[DD-RSH-CAM with spin-orbit coupling] ThTa2O7 in C2/m: calculated energy band gap = 5.26 eV
[DFT (r2SCAN)] Ti5GeSi2 in Cmcm: bulk modulus B = 145 GPa
[hybrid DFT (HSE06)] Ba15SrTi24O64 in Cm: calculated fundamental gap including spin–orbit effects = 4.33 eV
[DFT-PBEsol] Nb2CH2 in P-3m1, face: (0 0 1): area-weighted mean surface energy from the Wulff construction = 1.53 J m-2, surface area fraction of the dominant form on the equilibrium crystal shape = 69 %, flatness of the Wulff polyhedron = 1.49, elongation of the crystal's equilibrium form = 1, equilibrium crystal shape (ECS) sphericity Ψ = 0.82, energy of formation of a 5 nm nanocrystal = -0.392 eV per atom
[DFT (r2SCAN)] Mn3Fe2Si3(11-22) slab in P6_3/mcm: work function Φ = 4.29 eV
[DFT (r2SCAN)] CaMgO2 in Pnma: D_calc = 3.40 g cm⁻³, energy relative to competing phases = 102 meV atom⁻¹, cohesive energy (E_coh) = 5.36 eV per atom
[DFT (r2SCAN)] Hg3TeS2 in Cc: volume per atom = 28.9 Å3/atom
[r2SCAN+rVV10] Au2SnTeS2 in Imm2, (121) surface (remark: perhaps lowered by a distortion): γ_surf = 0.32 J m-2
[DFT (r2SCAN)] ScB3O6(100) slab in Ibam: γ_surf = 0.67 J m-2
[DFT (r2SCAN)] Ga3PSe3 in Pmn2_1: calculated energy band gap = 1.13 eV
[r2SCAN+rVV10] Th5OsPt4 in I4/m: bulk modulus B = 122 GPa
[r2SCAN+U] Mg3Ni3MnO8(12-32) slab in R-3m: γ_surf = 1.81 J m-2
[the study of doping limits (r2SCAN, against HSE06's band edges)] Zn5TeSe4 in I-4m2: n-type doping limit below the conduction band minimum = -0.06 eV, Fermi-level limit for hole doping, measured upward from the top of the valence band = -0.45 eV, lower of the two doping limits, each measured into the gap from its band edge = -0.45 eV
[r2SCAN+rVV10] ThSiO4 in P2_1/c: volume per atom = 12.3 Å3/atom [lab value: volume 12.34 Å³/atom (100 K, diffraction)]
[HSEsol] PbHg7Zn24S32 in Cm: calculated energy band gap = 1.91 eV
[r2SCAN+rVV10] Cd2SiS4 in I-42m: bulk modulus B = 39 GPa
[r2SCAN+rVV10] CeMgGa3 in I-4m2: volume per atom = 20.4 Å3/atom
[the study of a defect (r2SCAN+rVV10, along one configuration coordinate)] Ba3ScBi3 in Cmce, Ag dopant on a Sc site (Ag_{Sc}): full width at half height of the defect luminescence band at 300 K = 0.22 eV, defect electron-phonon coupling strength (Huang-Rhys S) = 15.0
[DFT (r2SCAN)] SrCa(CO3)2 in P2_1/m: bulk modulus B = 71 GPa
[r2SCANh] Hg4TeSe3 in I-42m: D_calc = 7.90 g cm⁻³, energy relative to competing phases = 6 meV atom⁻¹
[DFT (r2SCAN)] BaAg4(103) slab in C2/m: γ_surf = 0.69 J m-2
[r2SCAN+rVV10] Ag2SnSe3(010) slab in Cc: γ_surf = 0.59 J m-2
[DFT (r2SCAN)] YMgAu in P-62m: E_form = -0.74 eV per atom
[DFT (r2SCAN)] YCrO4F in P21/c, neutral Cr vacancy, Cr-rich: formation energy = 10.32 eV
[r2SCAN+rVV10] TlCr3S5 in C2/m: D_calc = 5.10 g cm⁻³, energy relative to competing phases = -11 meV atom⁻¹, cohesive energy (E_coh) = 4.21 eV per atom
[r2SCANh] BaSr7Nb16O32 in Cm: volume per atom = 13.4 Å3/atom
[DFT (r2SCAN)] TmRuZn(001) slab in Imma: γ_surf = 1.60 J m-2
[DFT (r2SCAN)] Y2HfN in Immm: bulk modulus B = 87 GPa
[DFT-PBEsol] WNi3(011) slab in Pmmn, no spin: work function Φ = 5.12 eV
[hybrid DFT (HSE06)] GdInO3 in P6_3cm: calculated energy band gap = 3.44 eV
[DFT-PBEsol] Ti3Se4 in P6_3/m, face: (0 0 1): area-weighted mean surface energy from the Wulff construction = 0.79 J m-2, flatness of the Wulff polyhedron = 1, elongation of the crystal's equilibrium form = 1.06, equilibrium crystal shape (ECS) sphericity Ψ = 0.95, energy of formation of a 5 nm nanocrystal = -1.147 eV per atom, {001} Wulff area fraction = 0.0 %
[r2SCAN+rVV10] PN9S in P2_1/c: volume per atom = 15.8 Å3/atom [lab value: volume 16.36 Å³/atom (150 K, diffraction)]